formula & space group & theory & volume per atom [Å³/atom] & experiment \\
\hline
Al2Mg3Si3O12 garnet & - & vdW-DF2 & 10 & volume = 9.39 Å³/atom (diffraction) \\
Al6BeO10 & P21/c, #14 & DFT-HSE06 & 9 & - \\
Ca2Fe2O5 & Pnma & r²SCAN+U & 12 & volume = 12.40 Å³/atom (diffraction) \\
AlH3 & R-3c & DFT-HSE06 & 8 & AlH3 (Pnnm): volume = 9.52 Å³/atom (293 K, diffraction) \\
MgBaF4 & Cmc21, #36 & PBE0 & 15 & volume = 14.44 Å³/atom (100 K, diffraction) \\
chalcopyrite SnZnAs2 & - & vdW-DF2 & 29 & volume = 25.04 Å³/atom (diffraction) \\
Bi7O5F11 & C2 & LAK & 15 & volume = 14.85 Å³/atom (293 K, diffraction) \\
Bi2Cs3I6Cl3 & P-3m1, #164 & DFT-PBE & 45 & - \\
C14 Os2La & - & optB88-vdW & 19 & Os2La (Fd-3m): volume = 19.29 Å³/atom (diffraction) \\
chalcopyrite SnZnP2 & - & DFT-r2SCAN & 23 & - \\
pyrite-type RhSe2 & Pa-3, #205 & revTPSS & 18 & volume = 17.84 Å³/atom (diffraction) \\
C15 Zn2Zr & Fd-3m, #227 & revPBE+D3 & 16 & volume = 16.86 Å³/atom (diffraction) \\
low-temperature GeS2 & Fdd2, #43 & r²SCANh & 28 & volume = 24.82 Å³/atom (diffraction) \\
K4GeP4S12 & C2/c, #15 & MS2 & 27 & volume = 25.91 Å³/atom (293 K, diffraction) \\
Re2C & P63/mmc & r²SCAN+D3 & 11 & - \\
zinc-blende ZnSe & F-43m, #216 & BEEF-vdW & 24 & volume = 22.76 Å³/atom (diffraction) \\
Sn4As3 & R-3m & DFT-PBE & 26 & volume = 24.76 Å³/atom (diffraction) \\